Calculated properties

AlOs2Ta (Fm-3m) / DFT (LDA) / density of states within about 0.2 eV of the Fermi energy 0.058 states/eV per atom
Hf5CN4 (C2/m), -1.5% uniaxial strain along [010] / DFT-PBEsol / density of states within about 0.2 eV of the Fermi energy 0.274 states/eV per atom
TaGe (F-43m) / DFT (r2SCAN) / density of states within about 0.2 eV of the Fermi energy 0.700 states/eV per atom / average Fermi velocity 4.257 10⁵ m/s
Pt2AgCu3 (Pm) / DFT-PBEsol / density of states within about 0.2 eV of the Fermi energy 0.362 states/eV per atom
HfN (Fm-3m), on the lattice of NbN / WC / density of states within about 0.2 eV of the Fermi energy 0.273 states/eV per atom
AlFe3 (Fm-3m), on the lattice of Fe3Ga / DFT-PBEsol / density of states within about 0.2 eV of the Fermi energy 0.903 states/eV per atom / average Fermi velocity 2.522 10⁵ m/s / spin polarization around the Fermi energy -48.47 % / highest spin moment of any atom 2.410 Bohr magnetons [experiment: unstrained AlFe3 (Fm-3m): ordered moment 2.18 μB (for Fe)]
Cu3CdS4 (P3m1) / WC / density of states within about 0.2 eV of the Fermi energy 0.732 states/eV per atom
W2Ta2HfC5 (Imm2), +2.4% uniaxial strain along [010] / DFT (r2SCAN) / density of states within about 0.2 eV of the Fermi energy 0.395 states/eV per atom / E_strained − E_unstrained 10.61 meV atom⁻¹ / axial stress under uniaxial loading (tensile positive) 12.84 GPa
CoNiI4 (C2/m) / vdW-DF-C09 / density of states within about 0.2 eV of the Fermi energy 0.802 states/eV per atom / spin polarization around the Fermi energy 33.90 % / highest spin moment of any atom 1.133 Bohr magnetons
IrCu (P-6m2) / DFT (r2SCAN) / density of states within about 0.2 eV of the Fermi energy 1.100 states/eV per atom / average Fermi velocity 3.180 10⁵ m/s
Ni (Fm-3m) / DFT-PBEsol / density of states within about 0.2 eV of the Fermi energy 1.643 states/eV per atom / average Fermi velocity 2.885 10⁵ m/s / spin polarization around the Fermi energy -79.76 % / Voigt–Reuss–Hill shear modulus 107.5 GPa / aggregate Young's modulus Y (VRH) 278.5 GPa / c11 315.3 GPa [experiment: shear modulus 77 GPa (approximate), Young's modulus 200 GPa (fcc), C11 250 GPa (single crystal, 298 K, demagnetised)]
PtCrAs (P-62m), on the lattice of CrNiAs / DFT (LDA) / density of states within about 0.2 eV of the Fermi energy 0.472 states/eV per atom / spin polarization around the Fermi energy 55.16 % / highest spin moment of any atom 2.901 Bohr magnetons